We ran r2SCAN+rVV10 with independent particles and HSE06's gap on B6As (R-3m) and found that its Abbe coefficient is 24.4, its polarization-dependent absorption edge shift is 0.28 eV, its high-frequency dielectric constant ε∞ in the independent-particle approximation is 7.21, its photovoltaic efficiency limit for an absorber thickness of 500 nm is 0.1 % and its linear absorption coefficient at a wavelength of 589 nm is 0.00 per μm.
When a (100)-oriented surface of CuDyEuS₃ (Pnma, #62) is calculated with r2SCAN+rVV10, the specific surface energy is 0.94 J m-2.
When Be₃ZnTe₄ (P4̄3m, #215) is calculated with DD-RSH-CAM with spin-orbit coupling, the calculated excess of the smallest direct bandgap over the fundamental bandgap at the DD-RSH-CAM level is 0.00 eV.
When Ti2NbBi (P42/mmc) is calculated with r²SCAN, the magnetic moment is 0.44 μB per atom.
When Sr₃Ge₂O₇ (P2₁/c, #14) is calculated with HSE, the calculated minimum direct energy gap is 5.29 eV.
Experiment gives Y2Ge2O7 (P43212) a volume of 13.02 Å³/atom (diffraction). We ran HSEsol on Y2Ge2O7 (P43212) and found that its V/N is 12.8 A^3/atom.
We ran HSE on Al₃CaLiN₄ (I4₁/a, #88) and found that its calculated band gap Eg is 4.26 eV.
We ran r2SCAN+rVV10 on a (131)-oriented surface of Cu₅Si₂ (Cmcm, #63) and found that its work function φ is 4.61 eV.
When the (110) surface of Ti3ZnO (Pm-3m) is calculated with GGA-PBEsol, the specific surface energy is 2.14 J m-2.
We ran r2SCAN, intrinsic part, bands filled at 300 K on Nb₂HfScC₄ (R3̄m, #166) and found that its spin Hall conductivity σSH from the r2SCAN meta-GGA is -25 ħ/e S/cm and its unconventional spin Hall conductivity (r²SCAN, spin polarisation along the spin flow) is 49 ħ/e S/cm.
When the (010) surface of Nb3Pd (Cmmm) is calculated with r²SCAN, the specific surface energy is 2.24 J m-2.
We ran r2SCAN, with independent particles on DyMg5Bi4 (P-3m1) and found that its film extinction coefficient at 193 nm is 2.14 and its real part of the film's complex refractive index at 193 nm is 0.76.
When CdGaSbS (R3m) (temperature: 300, mass of: S, mass: 121.8) is calculated with Boltzmann equation in r2SCAN, with S's mass set to 121.8, the r2SCAN Boltzmann-transport lattice thermal conductivity κ_lat at 300 K, averaged over x, y and z, with the mass of one element artificially changed is 7.97 W/m-K, the maximum directional κL at 300 K from the r2SCAN phonon Boltzmann transport equation with one element's mass modified is 8.36 W/m-K, the r2SCAN BTE phonon thermal conductivity κph in the direction of poorest heat conduction at 300 K, with one element assigned a different mass is 7.17 W/m-K, the κL,max/κL,min at 300 K (r²SCAN, BTE, mass of one element modified) is 1.17, the r2SCAN BTE isotope-pure κph at T = 300 K, averaged over directions, with one element assigned a different mass is 8.10 W/m-K and the mean fractional linewidth ⟨Γ/ω⟩ at T = 300 K from the phonon BTE (r2SCAN, one element assigned a different mass) is 1.02 %.
When a (111̄)-oriented surface of tetrafluoroethylene (P2₁/c, #14) is calculated with r2SCAN+rVV10, the specific surface energy is 0.11 J m-2.
We ran r²SCAN on GaPd₂Ca (Pnma, #62) and found that its magnetic moment is 0.00 μB per atom.
We ran r²SCAN on the (001) surface of Li2Ti3O7 (P21/m) and found that its specific surface energy is 0.67 J m-2.